Computed values

At the r²SCAN with the coupling to phonons level, Ga4Ti2Zr (I4/mmm) shows an electronic specific heat coefficient γ calculated with r2SCAN of 14.25 mJ/(mol K²).

At the HSE06 level, SrS2 (I4/mcm) shows a calculated band gap of 2.35 eV. When SrS2 (C2/c) is measured, the band gap is 2.47 eV (nanostructure, diffuse reflectance).

At the r2SCAN level, BaSi2B2O8 (Pnma) shows a modulus of rigidity (G) of 60 GPa and an elastic modulus of 142 GPa.

At the HSE06 level, Sr(N3)2 (Fddd) shows a Heyd–Scuseria–Ernzerhof (HSE06) bulk modulus B of 38.5 GPa, a shear modulus (HSE06) of 18 GPa and a modulus of elasticity (HSE06) of 47 GPa. Experiment gives it a bulk modulus of 49.1 GPa.

At the r²SCAN+rVV10 level, the (001) surface of NdCBr (C2/m) shows a γ_surf of 0.11 J m⁻².

At the r²SCAN+rVV10 level, chalcopyrite AlCuS2 shows a crystal density of 3.53 g cm⁻³, an energy relative to competing phases of -53 meV per atom and a cohesive energy (E_coh) of 4.48 eV per atom. As measured, it has a density of 3.45 g/cm³.

At the r2SCAN level, CaBi2O5 (Pbca) shows a volume per atom of 15.4 Å3/atom.

At the r2SCAN level, scheelite-type ReNaO4 shows a B_0 of 32 GPa.

According to r2SCAN, Sn5Rh3Th2 (Cmc2_1) has a calculated band gap of 0.00 eV.

At the r2SCAN level, RuTiO4(010) surface (Cmmm) shows a workfunction of 5.73 eV.

At the r2SCAN level, IrNaS2(0001) surface (R-3m) shows an IP of 1.92 eV.

At the r2SCAN level, GaFe3Ta2 (P6_3/mmc) shows a volume per atom of 13.7 Å3/atom.

According to r2SCAN, Mn2Fe3CrP6O24(010) surface (P1) has a γ_surf of 0.65 J m⁻².

According to AFQMC on cohesion (against r²SCAN), Ge3P4 (P-43m) has a change in cohesive energy on going from DFT to auxiliary-field QMC of 0.11 eV per atom.

According to r2SCAN, CoCaSi2 (Cmcm) has a calculated band gap of 0.00 eV.

According to G0W0@r²SCAN, Sr2TeF2 (I4/mmm) has a calculated E_g,dir − E_g (G0W0, no excitonic effects) of 0.39 eV.